Simulation summary

We ran LAK on trigonal Pd2AgSn2 (space group P3m1) (remark: doubtful: it includes the strain energy of another functional's geometry) and found that its energy of formation is -0.20 eV/atom.
When orthorhombic Hf2TaNbC4 (space group Cmmm) is calculated with r2SCAN, the lattice constant a is 6.446 Å, the lattice constant b is 9.080 Å, the lattice constant c is 3.217 Å, the density is 11.97 g/cm³ and the mean distance to the nearest neighbour is 2.265 Å.
We ran r²SCAN+D3(BJ) on monoclinic HfTeSe (space group C2/m) (2 GPa) (remark: without LO-TO splitting) and found that its top optical phonon is 212 cm-1.
We ran r2SCAN on monoclinic Ni2PtAu9 (space group C2/m) and found that its net moment is 0.17 μB/atom.
When monoclinic PbGe (space group Cm) (using the SnGe cell parameters) is calculated with PET-MAD-S 1.6 (machine-learned potential) (remark: without LO-TO splitting), the top optical phonon is 227 cm-1.
When orthorhombic SnSSe (space group I2_12_12_1) is calculated with M06-2X, the calculated band gap is 4.94 eV. In the lab, SnSSe (alloy, P-3m1) shows a band gap of 1.59 eV (nanostructure, diffuse reflectance).
We ran HISS on SnS2 (space group R-3m) and found that its calculated band gap is 2.20 eV. Experiment gives SnS2 (P-3m1) a band gap of 2.1 eV (n-type).
When cubic Ag3VTe4 (space group P-43m) is calculated with TM, the energy of formation is -0.06 eV/atom.
When antiperovskite Gd3AlC ((001) plane strained biaxially by -2.4%) is calculated with HSE06, the net moment is 4.24 μB/atom.
When tetragonal Sc2InGa2N5 (space group I4mm) (using the Sc2InAl2N5 cell parameters) is calculated with HSE06, the mean distance to the nearest neighbour is 2.122 Å and the mean distance from the Ga site to its 6 nearest neighbours is 2.171 Å.
When Y2MgAl (space group P4/mmm) is calculated with HSE12s, the elastic Debye temperature is 351.7 K.
We ran r2SCAN on orthorhombic Y2ScInN4 (space group Cmmm) (2 GPa) and found that its lattice constant a is 6.670 Å, its lattice constant b is 9.485 Å, its lattice constant c is 3.358 Å, its density is 6.153 g/cm³, its mean distance to the nearest neighbour is 2.325 Å and its shortest distance from Y to its first shell of neighbours is 2.369 Å.
We ran PBEsol on RuO2 (space group Pa-3) and found that its density of states within about 0.4 eV of the Fermi level is 0.532 states/eV per atom, its shear modulus (Hill average) is 162.4 GPa, its Young's modulus (Hill average) is 415.6 GPa, its elastic constant C11 is 505.6 GPa, its elastic constant C12 is 219.1 GPa and its elastic constant C44 is 176.5 GPa. When RuO2 (Pa-3) is measured, the C44 is 144 GPa (cubic Pa-3, Brillouin scattering).
We ran r2SCAN on LiBaInSb2 (space group I-4m2) and found that its volume is 30.3 Å³/atom.
When tetragonal RuRh4Al5 (space group P4/mmm) is calculated with HSE12, the density of states within about 0.2 eV of the Fermi level is 0.133 states/eV per atom.
We ran PBEsol on trigonal Ba2MgH6 (space group P-3m1) and found that its shear modulus (Hill average) is 34.54 GPa, its Young's modulus (Hill average) is 81.61 GPa, its elastic constant C11 is 91.32 GPa, its elastic constant C12 is 15.46 GPa and its elastic constant C13 is 21.69 GPa.
When Sc2Ru3Sn (space group Cmmm) is calculated with PBEsol (remark: without LO-TO splitting), the top optical phonon is 264 cm-1.
When cubic Cs2LiTlCl6 (space group Fm-3m) ((001) plane strained biaxially by +1.5%) is calculated with r2SCAN, the calculated smallest direct gap is 2.014 eV.
When NiSi2 (space group Fm-3m) (+2% biaxial strain in the (001) plane) is calculated with WC, the density of states within about 0.2 eV of the Fermi level is 0.297 states/eV per atom and the mean Fermi velocity is 6.588 10⁵ m/s.
We ran r2SCAN on hexagonal Ni6GeSi2 (space group P-62m) and found that its phonon-limited resistivity at 300 K is 13.9 μΩ cm.
When MgHfNi2 (space group Fm-3m) is calculated with SOGGA, the bulk modulus is 141 GPa.
We ran PBEsol on BaSrPt2Ga2Sn4 (space group Amm2) and found that its density of states within about 0.4 eV of the Fermi level is 0.349 states/eV per atom, its shear modulus (Hill average) is 31.17 GPa, its Young's modulus (Hill average) is 81.50 GPa, its highest zone-centre vibration of the computed cell is 211.8 cm⁻¹, its energy of mixing from BaPtGaSn2 and SrPtGaSn2 in the I4mm structure is 0.837 meV/atom and its Poisson's ratio (Hill average) is 0.307.
We ran PBEsol on trigonal Pb3GeSn2 (space group P3m1) and found that its density of states within about 0.2 eV of the Fermi level is 0.205 states/eV per atom.
We ran PBEsol on monoclinic tungsten diarsenide (space group C2/m) (biaxially strained by +1% in the (001) plane, cell otherwise fixed) (remark: without LO-TO splitting) and found that its top optical phonon is 282 cm-1.
When Sr4SbBiO (space group I4mm) is calculated with optPBE-vdW, the hole mass (harmonic mean over directions) is 0.247 m_e.
We ran PET-OMat-S (machine-learned potential) on monoclinic Ba4PI4Br (space group C2/m) ((100) plane strained biaxially by -1.6%) and found that its volume is 46.9 Å³/atom.
When rhombohedral PbBrI (space group R-3m) is calculated with HSE06+D3 (remark: without LO-TO splitting), the top optical phonon is 132 cm-1.
We ran HSE06 on hexagonal Re9C2N (space group P-62m) and found that its volume is 12.1 Å³/atom.
When Na3LiCl2I2 (space group C2) is calculated with PBEsol, the transverse speed of sound in a polycrystal is 0.971 km/s and the elastic Debye temperature is 102.7 K.
When monoclinic Rb5AgC2O6F2 (space group Pm) is calculated with r2SCAN, the volume is 18.1 Å³/atom.
We ran PBEsol on YScGaN3 (space group P3m1) (remark: without LO-TO splitting) and found that its top optical phonon is 613 cm-1.
When orthorhombic BaSrMg (space group Imma) (using the BaCaMg cell parameters) is calculated with MS-PBEl, the density of states within about 0.2 eV of the Fermi level is 1.367 states/eV per atom.